First-principles data

formula & space group & case & method & result & experimental value \\
\hline
monoclinic Ag$_4$Sb & C2/m & - & r2SCAN & density of states N(E) averaged over approximately E$_F$ ± 0.2 eV 0.283 states/eV per atom; G$_H$ 19.03 GPa; Hill Young's modulus E$_H$ 53.22 GPa; Poisson's ratio ν$_H$ in the Hill approximation 0.398; polycrystalline P-wave velocity 3.411 km s⁻¹; aggregate shear-wave velocity V$_S$ 1.403 km s⁻¹ & - \\
orthorhombic B$_5$PAs$_2$Sb$_2$ & Imm2 & - & r2SCAN & E$_f$ 0.08 eV/atom & - \\
C3H12InN & R3m & - & HSE06+D3 & calculated E$_g$ 5.98 eV & - \\
B2 VRu & - & - & PET-OMat-S (machine-learned potential) & cell volume per atom 13.6 A^3/atom & volume = 13.50 Å³/atom (diffraction) \\
tetragonal Sc$_4$ZrTaCo$_6$ & I4/mmm & - & AM05 & total magnetic moment per atom 0.20 μB/atom & - \\
tetragonal CaZnSiGeN$_4$ & I-4 & biaxially strained by -1% in the (001) plane & GLLB-SC & calculated E$_g$^dir 4.211 eV & - \\
orthorhombic Hf$_2$N$_2$BrI & Pmm2 & - & r²SCAN+D3(BJ) & E$_f$ -1.97 eV/atom & - \\
trigonal GaAs$_5$Se$_6$Te$_3$ & P3m1 & - & MACE-MPA-0+D3(BJ) (machine-learned potential) & cell volume per atom 24.0 A^3/atom & - \\
Re3Se2Te4 & P3m1 & - & rev-vdW-DF2 & E$_f$ 0.15 eV/atom & - \\
Ga3TiSn2N2 & P3m1 & - & PBEsol & lowest Γ-point phonon frequency excluding acoustic modes (imaginary reported as negative) -25.64 cm^-1 & - \\
CrPd2Ag6 & C2/m & - & PBEsol & density of states N(E) averaged over approximately E$_F$ ± 0.2 eV 0.442 states/eV per atom; spin polarization ratio near the Fermi energy 25.43 %; highest spin magnetic moment among all atomic sites 3.472 μB & - \\
trigonal In$_4$Al$_2$P$_3$As$_3$ & P3m1 & lattice fixed to that of In$_4$Ga$_2$P$_3$As$_3$ & PBEsol & hole effective mass m$_h$* harmonically averaged over directions 0.121 m0; G$_H$ 32.59 GPa; Hill Young's modulus E$_H$ 83.99 GPa; c$_{11}$ 116.3 GPa; c$_{12}$ 44.56 GPa & - \\
tetragonal trilithium niobate & I-42m & lattice fixed to that of Li$_3$VO$_4$ & PET-OMat-S (machine-learned potential) & K$_0$ 83 GPa & - \\
γ-TiAl & P4/mmm & +2.25% uniaxial strain along [110] & MACE-MPA-0 (machine-learned potential) & cell volume per atom 16.3 A^3/atom & - \\
rhombohedral lanthanum gallium oxide & - & - & WC & calculated E$_g$^dir 3.760 eV & LaGaO3 (orthorhombic perovskite, Pnma): band gap = 4.4 eV \\
YP5 & P21/m & +3% uniaxial strain along [100] & M06-2X & calculated E$_g$^dir 3.433 eV & - \\